DFT results

Calculations on CuBiOTe (P4/nmm) (+0.75% [100] uniaxial strain) with PBEsol (remark: without LO-TO splitting) yield a highest zone-center phonon of 376 cm⁻¹.
With r2SCAN, we obtain for BaAg2Si2 (I4/mmm) (+2% biaxial strain in the (110) plane) (remark: without LO-TO splitting) a highest zone-center phonon of 334 cm⁻¹.
With spline MEAM (force field), we obtain for Si (silicon) (Ia3̄) (biaxially strained by +1% in the (110) plane) a lowest optical phonon at the zone centre (negative if imaginary) of 196.3 cm⁻¹.
With LDA, we obtain for ZnAgIn₂Al₆ (Amm2) a formation energy of 0.1 eV per atom.
With SCAN, we obtain for YTaAl₄ (F4̄3m) a formation energy of -0.3 eV per atom.
With r2SCAN, we obtain for AlIn3S2Se4 (Cm) (on the lattice of AlGa3S2Se4) (remark: without LO-TO splitting) a highest zone-center phonon of 487 cm⁻¹.
With DD-RSH-CAM+SOC, we obtain for Y₂InCu₃O₆ (C2/m) (at p = 4 GPa) a calculated band gap of 4.2 eV.
Calculations on TlBiS₂ (thallium bismuth sulfide) (R3̄m) (at p = 0.5 GPa) with PET-OMat-S (machine-learned potential) yield a volume of 27 Å³ per atom. When TlBiS2 (R-3m) at ambient pressure is measured, the volume is 26.59 Å³/atom (295 K, diffraction).
Calculations on TaW2S4 (C2/m) with WC (remark: doubtful: it includes the strain energy of another functional's geometry) yield a formation energy of -0.8 eV per atom.
With r2SCAN+SOC, we obtain for CuAgAl2Se2Te2 (P1) an electron effective mass of 0.14 electron masses.
Calculations on Hg₂GeSiAs₄ (I4̄2m) with PET-MAD-S 1.6 (machine-learned potential) yield a volume of 25 Å³ per atom.
Calculations on Hf3ZrV2N6 (P-6m2) with PBEsol yield a volume of 10 Å³ per atom.
With HSE06, we obtain for Cd₅SSeTe₃ (R3m) a calculated band gap of 1.0 eV.
Calculations on C15 TiCo2 (Fd-3m) (+2% biaxial strain in the (110) plane) with rSCAN yield a density of states within about 0.2 eV of the Fermi level of 1.389 states/eV per atom.
With SCAN+rVV10, we obtain for Ti₃Pd (Pm3̄n) a calculated band gap of 0.0 eV.
With PBEsol, we obtain for Y₄PdZn (P4/mmm) a bulk modulus of 58 GPa.
With rVV10, we obtain for TiZr2S2Se4 (C2/m) (+2.25% biaxial strain in the (010) plane) (remark: without LO-TO splitting) a highest zone-center phonon of 295 cm⁻¹.
Calculations on ordered Mg₀.₇₅Zn₀.₂₅O (P4/nmm) with SOGGA yield a formation energy of -2.4 eV per atom.
Calculations on ordered Ta₀.₂₅Nb₀.₇₅Mo (Pmmm) with r2SCAN yield a calculated band gap of 0.0 eV.
With PBE0, we obtain for w-aluminum nitride (biaxially strained by -2.25% in the (112̄0) plane) a calculated smallest direct gap of 6.503 eV. Experiment gives unstrained AlN (wurtzite, P63mc) a band gap of 6.2 eV (298 K).
Calculations on KSnBrI₂ (P2₁/m) with optB88-vdW yield a volume of 38 Å³ per atom.
With PBEsol, we obtain for CsSnF₂Br (Cm) (+1.5% [010] uniaxial strain) a longest distance from Sn to its first shell of neighbours of 2.059 Å and a mean transverse strain of -0.230 %.
Calculations on KLaGe₂O₆ (Imm2) with HSE06 yield a calculated band gap of 2.2 eV.
With r2SCAN, we obtain for Ca₂LaTaO₆ (R3̄) (keeping the Sr₂LaTaO₆ lattice) a lowest optical phonon at the zone centre (negative if imaginary) of 116.8 cm⁻¹, a mean electronic relative permittivity of 4.029, a long-wavelength refractive index (mean over directions) of 2.007 and a birefringence (extraordinary less ordinary index) of -0.008.
With HSE06, we obtain for KCdSbCl₆ (P312) (-3% biaxial (0001) strain at constant perpendicular cell length) (remark: without LO-TO splitting) a highest zone-center phonon of 260 cm⁻¹.
With HISS, we obtain for AgSn₄ (I4/mmm) a volume of 25 Å³ per atom.
Calculations on Rb₂I₂BrCl₃ (R3m) with PBEsol yield an electron effective mass of 0.96 electron masses.
Calculations on Nb₂V₄N₃ (C2) with PET-OMat-S (machine-learned potential) (remark: without LO-TO splitting) yield a highest zone-center phonon of 687 cm⁻¹.
With BEEF-vdW, we obtain for Hf₂SSe₂Te (P3m1) (+1.5% [112̄0] uniaxial strain) a density of states within about 0.2 eV of the Fermi level of 0.217 states/eV per atom, an energy relative to the unstrained cell of 1.472 meV/atom and a uniaxial stress, positive in tension of 1.265 GPa.
With PBEsol, we obtain for cubic cesium potassium antimonide a volume of 39 Å³ per atom.
Calculations on MgSr2Al7 (P-4m2) with r2SCAN yield a formation energy of -0.3 eV per atom.
With PET-MAD-S 1.6 (machine-learned potential), we obtain for MgAg₂Al₂ (C2/m) (biaxially strained by +2.4% in the (001) plane) a volume of 18 Å³ per atom.